{"compound": "LiCaZnF6", "space_group": "P312, No. 149", "method": "PBEsol", "remark": "doubtful: a missing or small moment may come from starting with too little spin, or none", "computed band gap [eV]": 0.00}
{"compound": "Al2B", "space_group": "P-3m1", "method": "MS0", "formation energy [eV per atom]": 0.00}
{"compound": "Pd3Ir3GeSi2", "space_group": "P-6, No. 174", "system": "in the Pd3Ni3GeSi2 lattice", "method": "BEEF-vdW", "density of states within about 0.2 eV of the Fermi level [states/eV per atom]": 0.623}
{"compound": "fcc Ca", "space_group": "Fm-3m", "system": "+3% uniaxial strain along [111]", "method": "HSE06", "density of states within about 0.2 eV of the Fermi level [states/eV per atom]": 0.957, "mean Fermi velocity [10⁵ m/s]": 5.678}
{"compound": "InGa4Sb5", "space_group": "R3m, No. 160", "method": "HSE06", "volume [Å³ per atom]": 30.1}
{"compound": "Ti6MoWCo4", "space_group": "I4/mmm", "method": "PBEsol", "volume [Å³ per atom]": 13.6}
{"compound": "W2MnS4Se2", "space_group": "P3m1, No. 156", "method": "HSE06", "remark": "not the ground state", "computed band gap [eV]": 0.00}
{"compound": "α-As2Te3", "space_group": "C2/m", "system": "-4.5% uniaxial strain along [001]", "method": "SevenNet-l3i5+D3(BJ) (machine-learned potential)", "remark": "without LO-TO splitting", "highest zone-center phonon [cm⁻¹]": 188, "observed": "unstrained As2Te3 (alpha, monoclinic, C2/m): highest zone-centre phonon 200 cm⁻¹ (powder, 300 K, Raman spectroscopy)"}
{"compound": "Cs2MgCdAs2", "space_group": "P-4m2", "method": "HSE06", "volume [Å³ per atom]": 31.9}
{"compound": "CdZn2S2Se", "space_group": "I-4m2, No. 119", "system": "in the MgZn2S2Se lattice", "method": "r2SCAN", "mean distance to the nearest neighbour [Å]": 2.371, "mean distance from the Cd site to its 4 nearest neighbours [Å]": 2.502}
{"compound": "Sr2BiTaO6", "space_group": "Fm-3m, No. 225", "method": "HSE06", "formation energy [eV per atom]": -2.46}
{"compound": "Cd3Pd", "space_group": "I4/mmm, No. 139", "method": "HSE06", "density of states within about 0.2 eV of the Fermi level [states/eV per atom]": 0.251, "mean Fermi velocity [10⁵ m/s]": 12.28}
{"compound": "HfV3P2", "space_group": "I4mm", "system": "+0.75% biaxial strain in the (110) plane", "method": "MS-B86bl", "volume [Å³ per atom]": 14.1}
{"compound": "Mg2PbSiSb4", "space_group": "I-4, No. 82", "system": "+1.6% isotropic strain within the (001) plane", "method": "HSE06", "volume [Å³ per atom]": 33.4}
{"compound": "Ge3Si", "space_group": "Pmma, No. 51", "system": "-3% isotropic strain within the (010) plane", "method": "r2SCAN", "energy relative to the unstrained cell [meV/atom]": 23.90, "mean in-plane stress, positive in tension [GPa]": -5.971}
{"compound": "NbIr", "space_group": "P2_1/m, No. 11", "method": "r2SCAN", "density of states within about 0.2 eV of the Fermi level [states/eV per atom]": 0.623, "mean Fermi velocity [10⁵ m/s]": 5.047, "Drude plasma energy (mean over directions) [eV]": 5.587, "resistivity times mean free path, ρλ (mean over directions) [10⁻¹⁶ Ω m²]": 9.317}
{"compound": "Cu2Ni", "space_group": "Cmcm, No. 63", "system": "in the Cu2Al lattice", "method": "PBEsol", "computed band gap [eV]": 0.00}
{"compound": "Y2O3", "space_group": "P6_3/mmc, No. 194", "method": "HSE06", "remark": "without LO-TO splitting", "highest zone-center phonon [cm⁻¹]": 602, "observed": "Y2O3 (Ia-3): highest zone-centre phonon 592 cm⁻¹ (powder, Raman)"}
{"compound": "AlGaTe3", "space_group": "Cc, No. 9", "system": "(100)-plane biaxial strain: +2%, cell clamped out of plane", "method": "HSE12s", "lowest optical phonon at the zone centre (negative if imaginary) [cm⁻¹]": 37.19}
{"compound": "MgCd3S4", "space_group": "P3m1, No. 156", "system": "[0001] axis strained uniaxially by +1.5%", "method": "PET-OMAD-S+D3(BJ) (machine-learned potential)", "energy relative to the unstrained cell [meV/atom]": 1.008, "uniaxial stress, positive in tension [GPa]": 0.932}
{"compound": "Rb2HgZnF6", "space_group": "Fm-3m, No. 225", "method": "PET-MAD-S 1.6 (machine-learned potential)", "shear modulus (Hill average) [GPa]": 23.60, "Young's modulus (Hill average) [GPa]": 63.50, "elastic constant C11 [GPa]": 110.8, "elastic constant C12 [GPa]": 47.43, "elastic constant C44 [GPa]": 19.35, "Poisson's ratio (Hill average)": 0.346}
{"compound": "BaPdCdGa", "space_group": "R3m, No. 160", "method": "r2SCAN", "formation energy [eV per atom]": -0.51}
{"compound": "GaAlPSb", "space_group": "P-4m2, No. 115", "system": "under 4.5 GPa pressure", "method": "HSE06", "computed smallest direct gap [eV]": 1.048}
{"compound": "rhombohedral β-CuCNS", "method": "GW (G0W0 from HSE06)", "computed smallest direct gap [eV]": 3.919, "observed": "CuCNS (rhombohedral beta-CuCNS, R3m): smallest direct gap 3.84 eV (film, UV-vis absorption)"}
{"compound": "ScPtSn", "space_group": "F-43m", "method": "WC", "computed band gap [eV]": 0.00}
{"compound": "HfNbC", "space_group": "Fmmm, No. 69", "method": "HSE06", "remark": "without LO-TO splitting", "highest zone-center phonon [cm⁻¹]": 522}
{"compound": "Ta4V3", "space_group": "P6/mmm, No. 191", "method": "r2SCAN", "density of states within about 0.4 eV of the Fermi level [states/eV per atom]": 0.963}
{"compound": "AuAl", "space_group": "P2_13, No. 198", "system": "in the PdAl lattice", "method": "r2SCAN", "mean distance to the nearest neighbour [Å]": 2.533, "mean distance from the Au site to its 13 nearest neighbours [Å]": 2.800}
{"compound": "Li3AgSr4As4", "space_group": "I-42m, No. 121", "method": "PBEsol", "computed band gap [eV]": 0.51}
{"compound": "BaSrCdCl6", "space_group": "Imm2, No. 44", "method": "PBEsol", "volume [Å³ per atom]": 27.1}
{"compound": "Be4Se3O", "space_group": "P-43m", "method": "LDA", "computed smallest direct gap [eV]": 1.742}
{"compound": "Mn5SbAs4", "space_group": "Immm, No. 71", "method": "HSE06", "formation energy [eV per atom]": -0.33}